Calculated properties

Ba2OI2 (Ibam, no. 72)
functional: LDA
cell length a: 7.241 Å
lattice constant b: 13.72 Å
c-axis lattice parameter: 6.651 Å
density: 5.471 g/cm^3
average nearest-neighbor distance: 2.881 Å
experiment: a = 7.472 Å (single crystal, 173 K, single-crystal X-ray diffraction, on the paper's own axes)

SnGeO4 (Cmmm)
functional: PBE
cell volume per atom: 11.1 Å³/atom